Compound  Space group  System  Theory  Remark  Result  lab value
GeSi2C2Sn  I-4m2, tetragonal  (100) slab, 3.5-Å-thick slab  r2SCAN  -  mean nearest-neighbour distance 1.954 Å; geometric slab thickness excluding atomic radii 5.729 Å; closest atom–atom distance 1.769 Å  -
Fe2Co5  C2/m  -  PET-OMat-S (machine-learned potential)  -  volume per atom 11 Å³/atom  -
NaCl-type strontium sulphide  -  -  PBE  -  total (electronic + ionic) dielectric constant 12  static permittivity = 9.4
Ag3Au  -  (111) thin film, approx. thickness 9 Å, Sb instead of the outermost Au  PBEsol  -  mean nearest-neighbour distance 2.855 Å; distance between the outermost atomic planes 7.652 Å; distance from a substituent to the closest unsubstituted atom of the slab 2.885 Å  -
ZnGeN2  P3m1  Sb substituting for Ge, 1 in 9  PBEsol  doubtful: the moment doesn't fit the electron count, so bands are partly filled on this k-mesh  net magnetic moment of the simulation cell (spin only) 0.755 Bohr magnetons; largest local magnetic moment (spin contribution) 0.119 Bohr magnetons  -
cadmium(II) sulfide  -  (11-20) thin film, approx. thickness 8 Å, Te instead of the outermost S  HSE03  -  theoretical Eg^dir 2.577 eV  -
TiCd  P4/nmm  (100) surface, 5.7 Å film  PBEsol  -  mean nearest-neighbour distance 2.745 Å; geometric slab thickness excluding atomic radii 4.265 Å; closest atom–atom distance 2.626 Å  -
D022 tantalum trialuminide  -  (100) slab, 15.3-Å-thick slab  r2SCAN  -  near-Fermi-level density of states (DOS, window half-width ≈ 0.2 eV) 0.299 states/eV per atom  -
Sr2MgB2S6  C2/m  -  r2SCAN+SOC  doubtful: it includes the strain energy of another functional's geometry  E_f -1.4 eV atom⁻¹  -
InGaMgO4  R3m, rhombohedral  (11-20) slab, 6.6-Å-thick slab  MACE-MPA-0 (machine-learned potential)  -  γ_surf 1.1 J/m²  -
tetragonal barium molybdate  -  -  PBE  -  ω_max(Γ) of the simulation cell 870.8 cm-1  -
Y2ScAlN4  R-3m, rhombohedral  (11-20) slab, 8.2-Å-thick slab  SevenNet-0 (machine-learned potential)  -  γ_surf 1.8 J/m²  -
In2Al2PSb3  R3m, rhombohedral  Si_P defect, 1 out of 4  r2SCAN  -  near-Fermi-level density of states (DOS, window half-width ≈ 0.4 eV) 0.141 states/eV per atom  -
HfReS2Se2  P-6m2, hexagonal  +2.4% biaxial strain in the (0001) plane, indexed on the ordered cell  rev-vdW-DF2  -  unit cell dimension a 3.525 Å; cell length c 12.26 Å  -
hcp La  P63/mmc  (0001) surface, 12.1 Å film  PBE  -  theoretical VBM–CBM gap 0.0 eV  bulk La (Fm-3m): band gap = 0 eV (a metal, no gap)
Zr3GeSi2N8  Pm  -  MACE-MPA-0 (machine-learned potential)  -  E_f -1.0 eV atom⁻¹  -
Ba3GaN3  -  (0001) thin film, thickness ≈ 8 Å, indices referred to the ordered cell  PBEsol  -  ionization potential 3.0 eV  -
BeZn4Se5  I-4m2, tetragonal  (100) slab, 4.0-Å-thick slab  PBE  -  ionization potential 5.8 eV  -
YScIn2N4  C2/m, monoclinic  -  PBEsol  -  average electron effective mass 0.21 m₀  -
GeSi4C  Cm, monoclinic  B_C defect, 1 out of 6  PBE  -  ΔE_sub -0.6 eV  -
W6C5  C2/m, monoclinic  (010) slab, 9.1-Å-thick slab  PET-MAD-S 1.6 (machine-learned potential)  -  γ_surf 2.9 J/m²  -
InAlN2  Pmc21, orthorhombic  neutral v_In defect, 32-atom supercell, referenced to the pure elements  MACE-MPA-0+D3(BJ) (machine-learned potential)  -  defect formation enthalpy ΔHf 5.9 eV  -
BaHfTe3  Pnma, orthorhombic  (100) slab, 16.1-Å-thick slab  PBE  -  theoretical Eg^dir 0.738 eV  -
LiAg2  P2/m, monoclinic  (001) slab, 20.2-Å-thick slab  PET-OMat-S (machine-learned potential)  -  γ_surf 0.7 J/m²  -
WZrSb2Cl2  P-6m2, hexagonal  Se_Cl defect, 12.5% Se-doped  LDA  doubtful: the cells may differ in a second way, such as a distortion that only some of them made, so their differences needn't come from the stated change  near-Fermi-level density of states (DOS, window half-width ≈ 0.4 eV) 0.441 states/eV per atom  -
CsVAs2Te7  C2, monoclinic  (100) slab, 5.3-Å-thick slab  PBE  -  γ_surf 0.2 J/m²  -
HfZr2GeO8  P2/m, monoclinic  -  SevenNet-l3i5 (machine-learned potential)  -  volume per atom 12 Å³/atom  -
W2S3Se  Cm, monoclinic  -  GLLB-SC  doubtful  average electron effective mass 0.53 m₀  -
Te3Se5  Pm-3m, cubic  -  PBEsol  doubtful: the cell and its end members may not have kept one structure  alloy formation energy referenced to the Pm-3m phases of tellurium and selenium -4.853 meV atom⁻¹  -
GeSi3  Pmn21, orthorhombic  -  HSE06@PBE  -  theoretical VBM–CBM gap 0.9 eV  -
PtPdGe2  Pmn21, orthorhombic  (100) slab, 7.3-Å-thick slab  PBE  -  near-Fermi-level density of states (DOS, window half-width ≈ 0.2 eV) 0.428 states/eV per atom  -
Te  Pm-3m  -  PBE  -  bulk modulus K 50 GPa  Te (P3121): bulk modulus = 23 GPa (298 K, isothermal)